Calculated properties

When β-Sn3N4 in P63/m is calculated with MACE-MPA-0 (machine-learned potential), the lowest optical phonon at the zone centre (negative if imaginary) is -47.70 cm⁻¹.
Experimentally, Pt3Fe (Pm-3m) has a volume of 14.42 Å³/atom (diffraction). When isoferroplatinum (Pt₃Fe) is calculated with PET-OMat-S (machine-learned potential) (remark: not the ground state), the volume is 15 Å³/atom.
In the lab, unstrained BP (F-43m) shows a volume of 11.68 Å³/atom (diffraction). We ran DFT (r2SCAN) on c-boron monophosphide (uniaxially strained by +1.5% along [111]) and found that its volume is 12 Å³/atom.
When a two-dimensional crystal of HfSnS₄ is calculated with DFT-LDA, the calculated smallest direct gap is 0.873 eV.
We ran DFT (PBEsol) on rhombohedral NbMo in No. 166 and found that its energy of formation is 0.3 eV/atom.
We ran SCAN on TiCo6Ge6 in P6/mmm and found that its density of states within about 0.4 eV of the Fermi level is 0.588 states/eV per atom.
We ran DFT (PBEsol) on tetragonal Mg₂SnSiN₄ in No. 82 and found that its hole mass (harmonic mean over directions) is 1.062 m_e.
We ran DFT (PBEsol) on tetragonal FePtCdPb in No. 99 and found that its net moment is 0.7 μB/atom.